Computed values

Calculations on Cu6Sn5 [C2/c] with rev-vdW-DF2 yield a bulk modulus B_0 of 84 GPa. Experimentally, it has a bulk modulus of 84.4 GPa (ultrasonic pulse-echo).
Calculations on B2 ZrRu [Pm-3m] with vdW-DF2 yield a magnetization M of 0.00 Bohr magnetons per atom.
With optB86b-vdW, we obtain for β-MnS a ΔE_f of -0.65 eV per atom. In the lab, MnS (F-43m) shows a formation enthalpy of -1.03 eV/atom (β, sphalerite, 298 K).
With vdW-DF2, we obtain for rock-salt RbBr [No. 225] a longitudinal acoustic velocity (v_L) of 2.73 km/s, a transverse elastic wave velocity of 1.49 km/s and a Debye temperature of 133 K. As measured, RbBr (Fm-3m) has a longitudinal speed of sound of 2.58 km/s (B1, polycrystal), a transverse speed of sound of 1.382 km/s (NaCl structure, polycrystal, derived from elastic constants and density, VRH average) and a Debye temperature of 128.5 K (NaCl structure, from elastic constants, zero pressure).
Calculations on spinel FeCr2O4 with HSE06+D3 (remark: D3 may have made this false; in its own antiferromagnetic order) yield a magnetization M of 0.00 Bohr magnetons per atom. Experimentally, it has a saturation moment per atom of 0.12 μB (spinel, 4 K).
With HSEsol, we obtain for chalcopyrite CuInS2 [I-42d] (remark: without LO-TO splitting) a highest Γ-point phonon frequency of 335 cm^-1. In the lab, it shows a highest zone-centre phonon of 328 cm⁻¹ (infrared spectroscopy).
With RPBE, we obtain for alpha-CsCl (remark: of the electrons alone, at long wavelengths) a refraction index of 1.58 and a birefringence of 0.000. Experiment gives it a refractive index of 1.6418 (at 589 nm).
Calculations on monoclinic WO2 with SCAN yield a magnetization M of 0.00 Bohr magnetons per atom.